First-principles data

formula & system & functional & volume [Å³ per atom] & experimental value \\
\hline
C40 chromium disilicide & at 3 gigapascals & PET-OMat-S+D3(BJ) (machine-learned potential) & 11 & CrSi2 (P6422) at ambient pressure: volume = 12.02 Å³/atom (diffraction) \\